CePdP (P63/mmc): theory against experiment

Lattice constant a: calculated: DFT (PBEsol) 4.148 Å | expt.: 4.248 Å (Ni2In type); 4.251 Å
Lattice constant c: calculated: DFT (PBEsol) 7.756 Å | expt.: 7.81 Å; 7.799 Å (Ni2In type)